First-principles data

Within revPBE+D3, tetragonal europium diselenide (EuSe2) in No. 140 is found to have a heat of formation of -1.45 eV atom⁻¹. rock-salt RbCl in Fm-3m was studied in vdW-DF-cx, where its zone-center TO phonon frequency equals 115 cm-1. Experiment gives it a zone-centre TO phonon of 116 cm⁻¹ (infrared reflectivity oscillator fit). Within r²SCAN+rVV10, hexagonal tungsten tetraboride (WB4) in No. 194 is found to have an a of 2.946 Å and a unit cell dimension c of 10.949 Å. Within PBE0, alpha-lithium metaborate is found to have a heat of formation of -2.48 eV atom⁻¹. In experiments on it, the formation enthalpy is -1032.2 kJ/mol (298.15 K). Within HSE06+D3, rock salt lithium hydride is found to have an elastic constant C33 of 115 GPa, an elastic constant C44 of 57.4 GPa and an elastic constant C66 of 57.4 GPa. When it is measured, the C44 is 46.37 GPa (single crystal, 298 K, 7Li isotope, adiabatic). Within RPBE, cubic Ni2NbSn in No. 225 is found to have an a of 6.246 Å. Experiment gives it a = 6.157 Å (experimental value quoted from Waki et al.). Within PBEsol, Ba2V2Te2O11 in P21/m is found to have an a of 7.457 Å, a unit-cell edge length b of 7.641 Å, a unit cell dimension c of 9.527 Å and a unit-cell angle β of 93.65 °. Within r2SCAN, β-gallium(II) sulfide is found to have a mean atomic volume of 22.6 Å³/atom. Experimentally, it has a volume of 21.57 Å³/atom (diffraction). Within PBE0, fcc metallic lead is found to have a mean atomic volume of 30.9 Å³/atom. In the lab, it shows a volume of 30.32 Å³/atom (diffraction). cadmium telluride (CdTe) was studied in LAK, where its a equals 6.692 Å. Measurements on CdTe (F-43m) find a = 6.481 Å. Within vdW-DF3-opt2, cubic rubidium hexabromostannate is found to have a mean atomic volume of 33.0 Å³/atom. Within rev-vdW-DF2, tetragonal barium molybdate is found to have an a of 5.605 Å and a unit cell dimension c of 12.764 Å. In the lab, it shows a = 5.56 Å (powder XRD). tetragonal barium copper sulfur fluoride (BaCuSF) in No. 129 (geometry: r2SCAN) was studied in HSE06, where its computed Eg^dir equals 2.76 eV. Measurements on it find a band gap of 3.2 eV (optical measurement). Within r²SCAN+D3, tetragonal LaAu2Ge2 in No. 139 is found to have a longitudinal velocity of sound of 3.81 km/s, a S-wave velocity VS of 1.92 km/s and a Debye temperature θD of 233 K. Within revPBE+D3, cementite (iron carbide) in No. 62 is found to have a G (polycrystalline average) of 86.8 GPa, a tensile modulus (isotropic) of 231 GPa, a Poisson coefficient ν in the isotropic approximation of 0.330, an elastic constant C11 of 386 GPa, an elastic constant C12 of 167 GPa and an elastic constant C13 of 138 GPa. When Fe3C (Pnma) is measured, the shear modulus is 74 GPa (laser ultrasonics at room temperature), the Young's modulus is 196 GPa (cementite, polycrystal) and the Poisson's ratio is 0.361 (cementite). Within optB88-vdW, alpha-Ta2C in P-3m1 is found to have a heat of formation of -0.62 eV atom⁻¹. In experiments on it, the formation enthalpy is -210 kJ/mol (298.15 K). Within BEEF-vdW, monoclinic K3Ta2AsS11 in No. 9 is found to have an a of 14.631 Å, a unit-cell edge length b of 12.931 Å, a unit cell dimension c of 9.794 Å and a unit-cell angle β of 99.24 °. CdI2-type cobalt dibromide was studied in revPBE+D3 (remark: D3 may have made this false), where its heat of formation equals -0.32 eV atom⁻¹. In the lab, it shows a formation enthalpy of -55 kcal/mol (298 K). wurtzite beryllia in No. 186 was studied in PBE0, where its heat of formation equals -2.87 eV atom⁻¹. When it is measured, the formation enthalpy is -145.4 kcal/mol (α, 298 K). Within PBE+D3, chalcopyrite-type zinc silicon phosphide is found to have a high-frequency relative permittivity of 10.5. In the lab, it shows an electronic permittivity of 9.68 (along c, 300 K, infrared reflectivity). cubic RbBH4 in F-43m was studied in HSE06+D3, where its heat of formation equals -0.45 eV atom⁻¹. In experiments on RbBH4 (Fm-3m), the formation enthalpy is -56.6 kcal/mol (298 K). Within r²SCANh, hexagonal PbTaSe2 in No. 187 is found to have a heat of formation of -0.80 eV atom⁻¹. tetragonal Mn3Ta2O8 in No. 88 was studied in revPBE+D3 (remark: D3 may have made this false), where its spin magnetic moment of Mn equals 4.08 μB. Within HSEsol, orthorhombic chromium(III) oxychloride (CrOCl) in No. 59 is found to have an elastic constant C33 of 4.8 GPa, an elastic constant C44 of 2.1 GPa and an elastic constant C66 of 61.0 GPa.